Calculations on zinc blende AlAs (space group F-43m, no. 216) (+4.5% uniaxial strain along [001]) with SevenNet-0 (machine-learned potential) yield an energy relative to the unstrained cell of 9.637 meV/atom and a uniaxial stress, positive in tension of 2.958 GPa.
Calculations on face-centered cubic Au (at 6 GPa) with DFT (PBEsol) yield a bulk modulus of 210 GPa. Experimentally, Au (cubic, Fm-3m) at ambient pressure has a bulk modulus of 171.7 GPa (298 K, adiabatic).
Calculations on TiVC2 (space group R-3m) with r2SCAN meta-GGA yield a volume of 9.5 Å³/atom.
Calculations on halite (NaCl) with DFT (PBE) yield a volume of 23.0 Å³/atom. In experiments on it, the volume is 22.43 Å³/atom (298 K, diffraction).
With PBE+D3, we obtain for matlockite-type SrFCl (space group P4/nmm, no. 129) a calculated smallest direct gap of 5.967 eV.
With DFT (PBE), we obtain for fcc Cu (at 4.5 GPa) a calculated band gap of 0.00 eV. When Cu (Fm-3m) at ambient pressure is measured, the band gap is 0 eV (a metal, no gap).
Calculations on hexagonal close-packed Ti (-1.6% biaxial strain in the (0001) plane) with GFN1-xTB (tight binding) yield a lowest optical phonon at the zone centre (negative if imaginary) of 149.7 cm⁻¹.
Calculations on zinc blende GaP with DFT-LDA yield a hole mass (harmonic mean over directions) of 0.191 m_e. When GaP (F-43m) is measured, the hole mass is 0.5 m_e (zincblende, 300 K).
With SevenNet-0 (machine-learned potential), we obtain for orthorhombic TaWN2 (space group Imm2, no. 44) a volume of 10.9 Å³/atom.
Calculations on hexagonal VNb2CN2 (space group P-6m2, no. 187) with DFT (PBE) yield a formation energy of -0.80 eV/atom.
With DFT (PBEsol), we obtain for Na7LiSe4 (space group P-43m) a volume of 24.9 Å³/atom.
With Stillinger-Weber (force field), we obtain for trigonal CdZn2Se2Te (space group P3m1, no. 156) a volume of 26.2 Å³/atom.
With DFT (PBEsol), we obtain for cubic CsAu (space group Pm-3m, no. 221) a shear modulus (Hill average) of 8.24 GPa, a Young's modulus (Hill average) of 20.94 GPa, an elastic constant C11 of 22.36 GPa, an elastic constant C12 of 11.68 GPa and an elastic constant C44 of 11.01 GPa.
With DFT (PBEsol), we obtain for Al2SbP (space group P-4m2) a highest zone-centre vibration of the computed cell of 383.6 cm⁻¹ and an energy of mixing from AlP and AlSb in the F-43m structure of 70.30 meV/atom.
With r2SCAN meta-GGA, we obtain for trigonal NbTa2C3 (space group P-3m1, no. 164) a lowest optical phonon at the zone centre (negative if imaginary) of 101.6 cm⁻¹.
Calculations on tetragonal TiAl2Ru3 (space group P4/mmm, no. 123) with MACE-MPA-0 (machine-learned potential) yield an elastic constant C44 of 107.1 GPa, a Poisson's ratio (Hill average) of 0.258, a longitudinal speed of sound in a polycrystal of 6.696 km/s, a transverse speed of sound in a polycrystal of 3.822 km/s and an elastic Debye temperature of 525.6 K.
With r²SCAN+SOC, we obtain for hexagonal TaInS2 (space group P-6m2, no. 187) a density of states within about 0.2 eV of the Fermi level of 0.334 states/eV per atom and a mean Fermi velocity of 5.257 10⁵ m/s.
Calculations on CuAu-ordered InGaP2 (space group P-4m2) with DFT (PBEsol) yield a shear modulus (Hill average) of 40.46 GPa, a Young's modulus (Hill average) of 102.8 GPa, a highest zone-centre vibration of the computed cell of 340.3 cm⁻¹, an energy of mixing from InP and GaP in the F-43m structure of 24.40 meV/atom, a Poisson's ratio (Hill average) of 0.270 and a longitudinal speed of sound in a polycrystal of 5.331 km/s.
With DFT (PBEsol), we obtain for tetragonal YGaN2 (space group P-4m2, no. 115) (+0.75% biaxial strain in the (110) plane) a volume of 14.5 Å³/atom.
Calculations on kotulskite (PdTe) (+0.75% biaxial strain in the (0001) plane) with DFT (PBEsol) yield a strain normal to the (0001) plane of -0.707 %.
With DFT (PBEsol), we obtain for zinc blende AlP (space group F-43m, no. 216) a mean lattice thermal conductivity at 300 K of 85.20 W/(m K) and a mean lattice thermal conductivity at 300 K with a single isotope of each element of 85.20 W/(m K). Experiment gives it a thermal conductivity of 92 W/(m K) (cubic).
With DFT-LDA, we obtain for orthorhombic LaYRu4Si4 (space group Cmmm, no. 65) a formation energy of -0.91 eV/atom.
With r²SCAN+rVV10, we obtain for CaAl2Si2-type BaMg2As2 a volume of 26.7 Å³/atom.
Calculations on GaAlN2 (space group R3m) (+1.6% biaxial strain in the (0001) plane) with DFT (PBEsol) yield an elastic constant C13 of 74.31 GPa, an elastic constant C33 of 384.3 GPa, an elastic constant C44 of 97.42 GPa, an energy relative to the unstrained cell of 7.580 meV/atom, a mean in-plane stress, positive in tension of 7.048 GPa and a Poisson's ratio (Hill average) of 0.240.